First-principles data

1. KYSe2 (R-3m), at the lattice parameters of KYS2: DFT (r2SCAN) harmonic mean of the directional hole effective masses 0.434 m₀
2. ordered CaSe0.25S0.75 (Pm-3m): DFT (PBE) harmonic mean of the directional hole effective masses 0.466 m₀, energy of mixing ΔE_mix (reference states: CaS and CaSe, both in space group Fm-3m) 12.93 meV per atom
3. ZnSe (zinc monoselenide), at the lattice parameters of ZnS: LAK harmonic mean of the directional hole effective masses 0.327 m₀ [observed: unstrained ZnSe (zincblende, F-43m): hole mass = 0.6 m_e]
4. wurtzite AlN (P63mc): DFT (PBE) harmonic mean of the directional hole effective masses 0.657 m₀
5. ZnTe (zinc telluride), (001)-plane biaxial strain: -3.6%, cell clamped out of plane: DFT (PBEsol) harmonic mean of the directional hole effective masses 0.197 m₀ [observed: unstrained ZnTe (F-43m): hole mass = 0.6 m_e (300 K)]
6. β-carborundum, -1% [110] uniaxial strain: DFT (PBEsol) harmonic mean of the directional hole effective masses 0.496 m₀, polycrystalline shear modulus in the Voigt-Reuss-Hill approximation 188.4 GPa, isotropic Young's modulus in the Voigt–Reuss–Hill (VRH) scheme 443.2 GPa, total energy per atom referenced to zero strain 1.575 meV per atom, σ_uniaxial (tensile > 0) -4.698 GPa [observed: unstrained SiC (3C, F-43m): hole mass = 0.45 m_e; unstrained SiC (β, cubic, F-43m): shear modulus = 168.3 GPa; unstrained SiC (β, zincblende, F-43m): Young's modulus = 480 GPa]
7. spinel dimagnesium silicate, +1.6% [001] uniaxial strain: WC (remark: doubtful) harmonic mean of the directional hole effective masses 4.308 m₀
8. ordered Sc0.5In0.5N (R3m): DFT (PBE) harmonic mean of the directional hole effective masses 0.939 m₀
9. rock-salt CaO (Fm-3m), +1.6% uniaxial strain along [111], other dimensions held: GLLB-SC harmonic mean of the directional hole effective masses 1.215 m₀
10. ZnO (zinc monoxide): DFT (PBEsol) harmonic mean of the directional hole effective masses 0.391 m₀, polycrystalline shear modulus in the Voigt-Reuss-Hill approximation 40.71 GPa, isotropic Young's modulus in the Voigt–Reuss–Hill (VRH) scheme 111.7 GPa, c11 204.7 GPa, c12 124.4 GPa [observed: hole mass = 0.59 m_e (wurtzite, single value), shear modulus = 45 GPa (hexagonal, polycrystal, 293 K), Young's modulus = 123.6 GPa (single crystal, 298 K), C11 = 209.7 GPa (single crystal, 300 K), C12 = 117.7 GPa (hexagonal)]
11. ordered Mg0.5Zn0.5O (P-6m2), biaxially strained by -1% in the (0001) plane: optB88-vdW harmonic mean of the directional hole effective masses 1.028 m₀, total energy per atom referenced to zero strain 2.680 meV per atom, mean in-plane stress (negative in compression) -2.834 GPa
12. CaCdC2O6 (R-3), at the lattice parameters of CaMgC2O6: DFT (r2SCAN) harmonic mean of the directional hole effective masses 1.716 m₀
13. defect chalcopyrite HgAl2Te4: DFT (PBEsol) harmonic mean of the directional hole effective masses 0.234 m₀, polycrystalline shear modulus in the Voigt-Reuss-Hill approximation 17.39 GPa, isotropic Young's modulus in the Voigt–Reuss–Hill (VRH) scheme 43.81 GPa, c11 44.88 GPa, c12 19.41 GPa
14. NaCl-type strontium monosulfide, -1.2% [111] uniaxial strain: DFT (PBEsol) harmonic mean of the directional hole effective masses 0.569 m₀, total energy per atom referenced to zero strain 0.852 meV per atom, σ_uniaxial (tensile > 0) -0.790 GPa
15. cubic SrF2 (Fm-3m), +1.5% biaxial strain in the (110) plane, other dimensions held: WC (remark: doubtful) harmonic mean of the directional hole effective masses 2.186 m₀
16. BNO4 (I-4): PBE+D3(BJ) (remark: doubtful) harmonic mean of the directional hole effective masses 2.690 m₀
17. zinc-blende CdTe (F-43m), +0.5% biaxial strain in the (001) plane: SCAN harmonic mean of the directional hole effective masses 0.180 m₀, total energy per atom referenced to zero strain 0.618 meV per atom, mean in-plane stress (negative in compression) 0.196 GPa [observed: unstrained CdTe (F-43m): hole mass = 0.72 m_e]
18. zinc-blende boron monophosphide (F-43m), biaxially strained by +2.4% in the (001) plane: DFT (LDA) harmonic mean of the directional hole effective masses 0.266 m₀
19. rhombohedral YOF (R-3m): DFT (LDA) harmonic mean of the directional hole effective masses 2.646 m₀
20. InP (indium monophosphide): DFT (LDA) harmonic mean of the directional hole effective masses 0.114 m₀, polycrystalline shear modulus in the Voigt-Reuss-Hill approximation 33.91 GPa, isotropic Young's modulus in the Voigt–Reuss–Hill (VRH) scheme 87.77 GPa, c11 100.1 GPa, c12 56.50 GPa [observed: hole mass = 0.56 m_e (300 K), shear modulus = 34.3 GPa (isotropic average of measured elastic constants), Young's modulus = 92 GPa (zincblende, single crystal, 300 K, any direction within (111) plane, derived from measured elastic constants, ultrasound velocity), C11 = 101.1 GPa, C12 = 57.6 GPa (single crystal, 298 K)]
21. GaAs (gallium monoarsenide), [110], [001] shear strain component = +2.25%: DFT (PBEsol) (remark: doubtful: the gap is so narrow that the bands may be inverted) harmonic mean of the directional hole effective masses 0.058 m₀ [observed: unstrained GaAs (F-43m): hole mass = 0.5 m_e (298 K)]
22. LiH (lithium hydride) (Fm-3m): WC harmonic mean of the directional hole effective masses 0.401 m₀
23. CsNaS (P4/nmm), pressurized to 0.5 GPa: DFT (r2SCAN) harmonic mean of the directional hole effective masses 1.296 m₀
24. ordered AlAs0.5Sb0.5 (P-4m2), biaxially strained by +1.5% in the (001) plane: DFT (PBEsol) harmonic mean of the directional hole effective masses 0.171 m₀, polycrystalline shear modulus in the Voigt-Reuss-Hill approximation 33.23 GPa, isotropic Young's modulus in the Voigt–Reuss–Hill (VRH) scheme 83.65 GPa, c11 107.0 GPa, c12 24.15 GPa
25. MgZn2O3 (I-4m2): DFT (PBEsol) harmonic mean of the directional hole effective masses 0.676 m₀
26. Na2Te (disodium telluride) (Fm-3m), biaxially strained by -2.4% in the (001) plane: DFT (PBEsol) harmonic mean of the directional hole effective masses 0.608 m₀, total energy per atom referenced to zero strain 5.369 meV per atom, mean in-plane stress (negative in compression) -0.942 GPa
27. InAl2P3 (I-4m2): DFT (LDA) harmonic mean of the directional hole effective masses 0.281 m₀
28. ZnAlInSe4 (I-4): rev-vdW-DF2 harmonic mean of the directional hole effective masses 0.307 m₀, energy of mixing ΔE_mix (reference states: ZnIn2Se4 and ZnAl2Se4, both in space group I-4) 0.636 meV per atom
29. AlSb (aluminium antimonide): PW91 harmonic mean of the directional hole effective masses 0.179 m₀ [observed: hole mass = 0.4 m_e]
30. hexagonal yttrium sesquioxide (P-3m1): RPBE (remark: doubtful) harmonic mean of the directional hole effective masses 0.901 m₀
31. ordered Al0.5Ga0.5P (P-4m2): mBJ harmonic mean of the directional hole effective masses 0.353 m₀
32. cubic BAs (F-43m), +1.5% biaxial strain in the (001) plane: revPBE harmonic mean of the directional hole effective masses 0.221 m₀